Computed values

Q: What does HSE06@PBE give for hexagonal Ge2Sb2Te5 (space group P-3m1)?
A: The theoretical VBM–CBM gap is 0.4 eV.
As measured, Ge2Sb2Te5 (P-3m1) has an optical gap of 0.5 eV (hexagonal).

Task: estimate the PBEsol result for Al₁₂AgNiRh₂ (space group I4/mmm) (pressurized to 2 GPa).
Answer: theoretical VBM–CBM gap 0.0 eV

Task: estimate the LDA result for TiGeO4 (space group P-4m2) (at 8 GPa).
Answer: theoretical VBM–CBM gap 1.8 eV

Q: What does HSEsol give for PdLi₂O₂ (space group Immm) (fixed Li₂CuO₂ cell)?
A: The theoretical VBM–CBM gap is 3.2 eV.

Task: estimate the HSE06@PBE result for o-P₂O₅.
Answer: theoretical VBM–CBM gap 7.8 eV
When P2O5 (amorphous) is measured, the optical gap is 8.6 eV (UV absorption edge).

Task: estimate the r²SCAN result for MoWS₆ (space group P4mm).
Answer: theoretical VBM–CBM gap 0.0 eV

Q: What does LAK give for HfVO4 (space group I-4m2)?
A: The theoretical VBM–CBM gap is 0.0 eV.

Task: estimate the GW (G0W0@PBEsol) result for cubic perovskite AlLaO₃ (+1% equibiaxial strain in (111)).
Answer: theoretical VBM–CBM gap 4.7 eV
When unstrained AlLaO3 (R-3c) is measured, the band gap is 5.6 eV (single crystal, optical measurement).

Task: estimate the GW (G0W0@PBE) result for Ga₂TeSe (space group R3m).
Answer: theoretical VBM–CBM gap 0.8 eV
Experimentally, GaTe0.5Se0.5 (alloy, monoclinic, C2/m) has a band gap of 1.8 eV (nanostructure, photoluminescence).

Q: What does PBEsol give for NbTiSr₂O₆ (space group P4/mmm) (-2.4% equibiaxial strain in (110))?
A: The theoretical VBM–CBM gap is 0.0 eV.

Task: estimate the PBEsol result for tetragonal ZrO₂ (+3.6% (001) biaxial strain, out-of-plane dimension fixed).
Answer: theoretical VBM–CBM gap 3.4 eV
In experiments on unstrained ZrO2 (tetragonal, P42/nmc), the band gap is 5.8 eV.

Task: estimate the r²SCAN result for AlIn3O6 (space group R-3) (R3 order with 12% unlike pairs).
Answer: theoretical VBM–CBM gap 2.4 eV

Task: estimate the PBE+U result for MgGeO₂ (space group P3m1).
Answer: theoretical VBM–CBM gap 1.4 eV

Task: estimate the HSE06 result for LuLaO₃ (space group P3m1).
Answer: theoretical VBM–CBM gap 5.7 eV
Measurements on LuLaO3 (Pnma) find an optical gap of 5.6 eV (at an unstated temperature, on a single crystal).

Q: What does PBE give for AlB2N3 (space group Cm)?
A: The theoretical VBM–CBM gap is 3.1 eV.

Q: What does HSE03 give for B₃NPAs (space group P3m1)?
A: The theoretical VBM–CBM gap is 1.0 eV.

Task: estimate the HSE06+D3(BJ) result for Cd2Sb2Te5 (space group P-3m1) (remark: doubtful: the step to a band edge, which was taken from another method's bands, may not hold here).
Answer: theoretical VBM–CBM gap 0.0 eV

Task: estimate the r²SCAN result for Ni₂P (space group P6̄2m) (uniaxially strained by -1.2% along [0001]).
Answer: theoretical VBM–CBM gap 0.0 eV
When unstrained Ni2P (P-62m) is measured, the band gap is 0 eV (metallic, no gap).

Q: What does PBEsol give for Al₂Cu₂Pd₂Au₃ (space group P3m1)?
A: The theoretical VBM–CBM gap is 0.0 eV.

Task: estimate the PBE0 result for Ga₂ZnS₄ (space group Ama2).
Answer: theoretical VBM–CBM gap 3.4 eV

Task: estimate the PBE result for SnGe₂N₄ (space group R3m) (+2.4% (0001) biaxial strain, out-of-plane dimension fixed).
Answer: theoretical VBM–CBM gap 0.3 eV

Task: estimate the WC result for HgS (space group P3₁21).
Answer: theoretical VBM–CBM gap 0.0 eV
As measured, it has a band gap of 2.0 eV (hexagonal, 300 K).

Q: What does AM05 give for h-ScN (space group P63/mmc) (-1% uniaxial strain along [0001])?
A: The theoretical VBM–CBM gap is 0.3 eV.
Experiment gives unstrained ScN (Fm-3m) a band gap of 0.9 eV.

Q: What does PBEsol give for MoHf₂N₃ (space group P3̄m1)?
A: The theoretical VBM–CBM gap is 0.0 eV.

Q: What does SCAN give for wurtzite BeTe (space group P63mc)?
A: The theoretical VBM–CBM gap is 2.5 eV.
Experimentally, BeTe (F-43m) has a band gap of 2.8 eV (indirect).

Q: What does PBEsol give for Zn₃CdSe₄ (space group P3m1)?
A: The theoretical VBM–CBM gap is 0.8 eV.
Experiment gives Zn3CdSe4 (alloy, F-43m) a band gap of 2.46 eV (film, 15 K, photoluminescence).

Task: estimate the HSE06@PBE result for Br₂Cl₃F₃ (space group Cm) (+2.25% equibiaxial strain in (001)).
Answer: theoretical VBM–CBM gap 3.1 eV

Q: What does HSE06@PBE give for Al₂GaBN₄ (space group P3m1) (pressurized to 9 GPa)?
A: The theoretical VBM–CBM gap is 5.1 eV.

Task: estimate the rev-vdW-DF2 result for V₂SeS (space group C2/m) (uniaxially strained by -2.25% along [010]).
Answer: theoretical VBM–CBM gap 0.0 eV

Q: What does PBE give for BiLi₃S₃ (space group R3c)?
A: The theoretical VBM–CBM gap is 2.6 eV.

Q: What does HSE06 give for pyrochlore Ti₂La₂O₇ (uniaxially strained by +1% along [110])?
A: The theoretical VBM–CBM gap is 4.3 eV.
When unstrained Ti2La2O7 (monoclinic perovskite, P21) is measured, the band gap is 3.8 eV.

Q: What does HSE06@PBE give for alpha-Si3N4 (space group P31c)?
A: The theoretical VBM–CBM gap is 6.1 eV.
When it is measured, the optical gap is 5.6 eV (powder, diffuse reflectance edge).